{"compound": "Rb2SiF6 (rubidium silicofluoride)", "space_group": "Fm-3m", "experiment": "formation enthalpy -678.4 kcal/mol (298 K)", "method": "r2SCAN", "ΔEf [eV per atom]": -3.4}
{"compound": "Zn2AgIr2B2", "space_group": "I4/mmm", "method": "r2SCAN", "ΔEf [eV per atom]": -0.3}
{"compound": "weberite calcium pyroantimonate", "method": "r2SCAN", "ΔEf [eV per atom]": -2.4}
{"compound": "BiCaK", "space_group": "Pnma", "method": "r2SCAN", "ΔEf [eV per atom]": -0.9}
{"compound": "RuCaF6", "space_group": "R-3", "method": "r2SCAN", "ΔEf [eV per atom]": -2.8}
{"compound": "CuMg2Ca2P3", "space_group": "P63/mmc", "method": "r2SCAN+rVV10", "ΔEf [eV per atom]": -1.1}
{"compound": "Rh3PrGe7", "space_group": "P-421m", "method": "r2SCAN", "ΔEf [eV per atom]": -0.4}
{"compound": "TlPd2Dy5", "space_group": "I4/mcm", "method": "r2SCAN", "ΔEf [eV per atom]": -0.6}
{"compound": "WAs", "space_group": "P4/nmm", "method": "PBE", "ΔEf [eV per atom]": 0.1}
{"compound": "half-Heusler PbPdZr", "method": "r2SCAN+rVV10", "ΔEf [eV per atom]": -0.6}
{"compound": "PtAuZn2", "space_group": "Cmmm", "method": "PBE", "ΔEf [eV per atom]": -0.4}
{"compound": "tetragonal potassium acid fluoride", "experiment": "formation enthalpy -927.8 kJ/mol (298.15 K, evaluated thermochemical table)", "method": "r2SCAN+rVV10", "ΔEf [eV per atom]": -2.5}